Q: What does PET-OMat-S (machine-learned potential) give for 2H-CuAlO2 [P6_3/mmc, No. 194]?
A: The directionally averaged lattice thermal conductivity κ_L at 300 K is 45.51 W/mK, the phonon thermal conductivity κ_ph in the plane normal to c at 300 K is 44.43 W/mK, the κ_ph ∥ c at 300 K is 47.66 W/mK and the orientation-averaged phonon thermal conductivity at 300 K for isotopically pure material is 46.08 W/mK.
In the lab, CuAlO2 (delafossite, R-3m) shows a thermal conductivity of 3.5 W/(m K) (298 K, bulk material) and a thermal conductivity of 3.5 W/(m K) (298 K).

Task: estimate the GGA-PBEsol result for Nb2Pt3Zn [P4/mmm, No. 123].
Answer: cell volume per atom 15 Å³/atom

Q: What does GGA-PBEsol give for SrLiCu2 [R-3m, No. 166]?
A: The electron-phonon resistivity at 300 K is 11 μΩ-cm.

Task: estimate the r²SCAN result for FeN2 [Pnnm, No. 58] (remark: doubtful: it relaxed to a cell whose proportions differ from the given one's by over 8%; without LO-TO splitting).
Answer: highest-frequency Γ mode without LO–TO splitting 1062 cm-1

Task: estimate the revTPSS result for WRu2Li [Fm-3m, No. 225].
Answer: cell volume per atom 13 Å³/atom

Q: What does r²SCAN give for CoRh2Au [I-4m2, No. 119]?
A: The D_calc is 13.46 g/cm³, the ⟨d_NN⟩ is 2.697 Å, the unit-cell edge length a is 3.815 Å, the lattice parameter c is 7.831 Å and the average distance from the Au site to its 12 nearest neighbors is 2.721 Å.

Q: What does r²SCAN give for HfZr4 [Immm] (-2% biaxial strain in the (010) plane) (remark: without LO-TO splitting)?
A: The highest-frequency Γ mode without LO–TO splitting is 174 cm-1.

Task: estimate the rVV10 result for PdTe [R-3m].
Answer: cell volume per atom 24 Å³/atom
In the lab, PdTe (P63/mmc) shows a volume of 21.17 Å³/atom (diffraction).

Task: estimate the LDA (VWN) result for Mg2Co3Ga [R-3m, No. 166] (+2% biaxial strain in the (0001) plane, other dimensions held).
Answer: net magnetization 0.6 μB/atom

Task: estimate the GAM result for Nb3AsP2 [Fdd2, No. 43].
Answer: calculated band gap 0.0 eV

Q: What does SevenNet-0 (machine-learned potential) give for beta-K2SO4-type Ba2SiO4?
A: The cell volume per atom is 17 Å³/atom.
Measurements on it find a volume of 15.84 Å³/atom (diffraction).

Q: What does GGA-PBEsol give for TiAgCu [I4mm, No. 107] (on the lattice of ZrAgCu) (remark: without LO-TO splitting)?
A: The highest-frequency Γ mode without LO–TO splitting is 199 cm-1.

Q: What does GGA-PBEsol give for ScPdAg [Cmcm] (+1.5% shear strain between [010] and [100])?
A: The electronic DOS in a window of about ±0.2 eV centered on the Fermi energy is 0.484 states/eV per atom, the strain energy is 0.754 meV atom⁻¹ and the shear stress is 0.952 GPa.

Q: What does HSE give for In3Al2As5 [R3m] (at 4 GPa)?
A: The lowest q = 0 optical phonon frequency ν_opt (minus sign if imaginary) is 34.08 cm-1.

Q: What does rVV10 give for Hf2SnPtS8 [P3m1, No. 156] (remark: without LO-TO splitting)?
A: The highest-frequency Γ mode without LO–TO splitting is 341 cm-1.

Q: What does GGA-PBEsol give for CaNi3 [R-3m] (remark: without LO-TO splitting)?
A: The highest-frequency Γ mode without LO–TO splitting is 305 cm-1.